- Cu4Zn2SnGeSe8 (space group C2), at 0.5 GPa: r2SCAN volume 22.3 Å³ per atom
- Zr$_2$BAs (space group Cmcm): PBEsol volume 16.3 Å³ per atom
- ScYN$_2$ (space group R$\bar{3}$m): r2SCAN volume 13.1 Å³ per atom
- Cd2Al2SiGeO8F2 (space group C2): PET-OMAD-S (machine-learned potential) volume 11.0 Å³ per atom
- Ga$_4$InCu$_2$ (space group C2/m): PBEsol volume 17.0 Å³ per atom
- Cr$_2$Ta$_3$ (space group I4/mmm), (001) in-plane biaxial strain of +3.6%: BEEF-vdW volume 16.2 Å³ per atom
- Fe4Ni5 (space group I4/mmm): r2SCAN volume 11.2 Å³ per atom
- Cs2LiYI6 (space group Fm-3m), +2% uniaxial strain along [110]: B1WC volume 41.4 Å³ per atom
- PbGe5Se8 (space group C2/m): rVV10 volume 24.6 Å³ per atom
- C$_4$H$_{16}$Cl$_6$N$_2$Pt (space group Immm): r2SCAN+rVV10 volume 13.2 Å³ per atom
- ZnIn$_2$Te$_2$ (space group P2$_1$/m): PET-OMAD-S (machine-learned potential) volume 27.9 Å³ per atom
- MoV$_2$Si$_2$ (space group P4/mbm): r2SCAN volume 13.4 Å³ per atom
- Bi$_3$PtNi (space group P2$_1$/m), external pressure of 4 GPa: PBEsol volume 21.8 Å³ per atom
- Cu2Cd3Sn (space group Cmmm): PET-OMAD-S (machine-learned potential) volume 18.1 Å³ per atom
- RuTa (space group P4/mmm), external pressure of 8 GPa: PBEsol volume 15.1 Å³ per atom [observed: RuTa (P4/mmm) at ambient pressure: volume 15.96 Å³/atom (diffraction)]
- ilmenite-type ZnSnO3 (space group R-3), -2% uniaxial strain along [0001]: rigid-ion Morse (force field) volume 11.1 Å³ per atom